Calculated properties

WPt2Co in Cmcm was studied in EAM (force field), where its mean atomic volume equals 14.6 Å3/atom.

SrCaF4 in P4/mmm (1 + 1 superlattice) was studied in r²SCAN+rVV10, where its mean atomic volume equals 14.6 Å3/atom.

Y2NiRh in Pmma (1 + 1 superlattice) was studied in HSE, where its mean atomic volume equals 21.6 Å3/atom.

Within PET-OMat-S (machine-learned potential), SnNi$_6$Sb in P-3m1, #164 ((2+2) SL) is found to have a mean atomic volume of 12.9 Å3/atom.

Within SevenNet-0 (machine-learned potential), TlNb$_3$ in Pm-3n, #223 is found to have a mean atomic volume of 19.3 Å3/atom. In the lab, TlNb3 (Pm-3n) shows a volume of 18.58 Å³/atom (diffraction).

Within DFT-LDA, B1 MgTe is found to have a mean atomic volume of 25.1 Å3/atom. In experiments on MgTe (P63mc), the volume is 33.00 Å³/atom (diffraction).

Cd$_2$SrBaSb$_4$ in P4mm, #99 ((1+1) SL) was studied in r²SCAN, where its mean atomic volume equals 31.2 Å3/atom.

Ni$_2$WCrBa$_2$As$_4$ in C222, #21 ((1+1) SL) was studied in SevenNet-0 (machine-learned potential), where its mean atomic volume equals 21.4 Å3/atom.

Within MACE-MPA-0 (machine-learned potential), B1 InSb is found to have a mean atomic volume of 28.6 Å3/atom. As measured, InSb (F-43m) has a volume of 33.85 Å³/atom (diffraction).

hexagonal close-packed Ti was studied in r²SCAN+rVV10, where its mean atomic volume equals 17.2 Å3/atom. As measured, Ti (P63/mmc) has a volume of 17.66 Å³/atom (diffraction).

Within GGA-PBEsol, AuNi$_2$La$_2$ in Cmmm, #65 is found to have a mean atomic volume of 20.6 Å3/atom.

Cs2Al2BiAsH2 in P3m1 (2 + 2 superlattice) was studied in DFT-LDA, where its mean atomic volume equals 25.6 Å3/atom.

Within SevenNet-l3i5 (machine-learned potential), PtRuV$_2$ in Pmmm, #47 ((1+1) SL) is found to have a mean atomic volume of 14.0 Å3/atom.

Within rSCAN, CuHf in P4/nmm, #129 is found to have a mean atomic volume of 16.6 Å3/atom.

Lu in P6$_3$/mmc, #194 was studied in HSE, where its mean atomic volume equals 30.6 Å3/atom. Experiment gives it a volume of 29.50 Å³/atom (diffraction).

Within GGA-PBEsol, Sn$_2$Ni$_3$Cu$_3$ in P-6m2, #187 ((1+1) SL) is found to have a mean atomic volume of 13.1 Å3/atom.

Within PET-OMat-S (machine-learned potential), PtV$_5$ in Cmmm, #65 is found to have a mean atomic volume of 13.7 Å3/atom.

BiGaInAs in Pmm2, #25 ((1+1) SL) was studied in PET-MAD-S 1.6 (machine-learned potential), where its mean atomic volume equals 30.1 Å3/atom.

Within r²SCAN, Co$_4$Ir$_2$MoNb in C2, #5 ((2+2) SL) is found to have a mean atomic volume of 12.9 Å3/atom.

ordered Hf$_2$In$_{0.5}$Ga$_{0.5}$ in C2/m, #12 was studied in PET-OMat-S (machine-learned potential), where its mean atomic volume equals 21.1 Å3/atom.

Within r²SCAN, TiCr$_2$Te$_2$Se$_2$ in P2$_1$/m, #11 ((2+2) SL) is found to have a mean atomic volume of 22.8 Å3/atom.

Within PET-MAD-S 1.6 (machine-learned potential), CuZr$_2$AsP in P3m1, #156 ((4+4) SL) is found to have a mean atomic volume of 17.3 Å3/atom.

Within HSE, Zn$_4$S$_2$TeSe in I-4, #82 ((1+1) SL) is found to have a mean atomic volume of 22.8 Å3/atom.

ZnNi$_2$Fe$_2$Ta in P-4m2, #115 ((2+2) SL) was studied in GGA-PBEsol, where its mean atomic volume equals 11.9 Å3/atom.

BiYO$_3$ in P3m1, #156 ((1+1) SL) was studied in SevenNet-0 (machine-learned potential), where its mean atomic volume equals 14.9 Å3/atom.

Within SevenNet-l3i5 (machine-learned potential), Ga$_2$Al$_2$Se$_3$STe$_2$ in Cm, #8 ((1+1) SL) is found to have a mean atomic volume of 29.4 Å3/atom.

Within PET-MAD-S 1.6 (machine-learned potential), AuPdLi in Imma, #74 ((1+1) SL) is found to have a mean atomic volume of 17.9 Å3/atom.

Within MACE-MPA-0+D3(BJ) (machine-learned potential), GdCsSeS in P2/m, #10 ((1+1) SL) is found to have a mean atomic volume of 30.9 Å3/atom.

PbSnIr$_2$ in P-6m2, #187 was studied in r²SCAN, where its mean atomic volume equals 20.3 Å3/atom.

MnLi$_2$Br$_4$ in Cmmm, #65 was studied in SevenNet-l3i5 (machine-learned potential), where its mean atomic volume equals 24.5 Å3/atom.

Within PET-OMAD-S+D3(BJ) (machine-learned potential), CsKRbAu3As2 in R-3m, rhombohedral ((2+2) SL) is found to have a mean atomic volume of 26.5 Å3/atom.

Within GGA-PBEsol, Al$_3$Ta$_4$Si$_3$ in P2/c, #13 ((2+2) SL) is found to have a mean atomic volume of 15.5 Å3/atom.